Crystal & Symmetry & System & Method & Remark & Result & experimental value \\
\hline
V$_{2}$CP MAX phase(10$\bar{1}$0) surface & - & - & RPBE & on (10−10), next to C, P and V & DFT-RPBE energy of side-by-side N$_{2}$ dissociation products 0.40 eV & - \\
CsLaZnTe$_{3}$ & Cmcm, #63 & - & r²SCAN & - & V/N 40 Å3/atom & volume = 37.97 Å³/atom (153 K, diffraction) \\
CaZnBi$_{2}$ & I4/mmm, #139 & - & r2SCAN+rVV10 & with spin-orbit coupling & signed distance to the hull of all other phases (positive above) 56 meV atom⁻¹ & - \\
DyCd & Pm$\bar{3}$m, #221 & - & r²SCAN & - & G 30 GPa; Young's modulus 77 GPa & - \\
Hf3Ni5 & Cmcm & (011) surface, no spin & r²SCAN & - & surface energy 2.2 J/m^2 & - \\
Cu$_{13}$Si$_{2}$(031) surface & P$\bar{1}$, #2 & - & RPBE & on (031), C next to Cu, O to Si & dissociative adsorption barrier of gas-phase CO$_{2}$ (RPBE) 1.228 eV; DFT-RPBE transition state energy for dissociative chemisorption of CO$_{2}$ 1.23 eV & - \\
YZr4Ru5 & R-3m & - & r²SCAN & - & density ρ 8.97 g/cc; signed distance to the hull of all other phases (positive above) 13 meV atom⁻¹; cohesive energy of the solid 6.49 eV atom⁻¹; density of states at the Fermi level 0.26 per eV per atom & - \\
Y$_{16}$Hf$_{15}$AsO$_{56}$ & R$\bar{3}$m, #166 & - & r²SCAN & the magnetic order is undecided & maximum local magnetic moment 0.19 μ_B; magnetisation μ$_{0M}$ 0.01 T & - \\